| Compound | Symmetry | System | Method | Computed band gap [eV] | experiment |
|---|---|---|---|---|---|
| KBrCl6 | C2/m, #12 | - | B1WC | 3.04 | - |
| C18H10Cl2O2S2 | P-1, #2 | at 3 gigapascals | HSE06+D3(BJ) | 1.83 | C18H10Cl2O2S2 (P-1) at ambient pressure: optical gap 2.08 eV (295 K, optical spectroscopy) |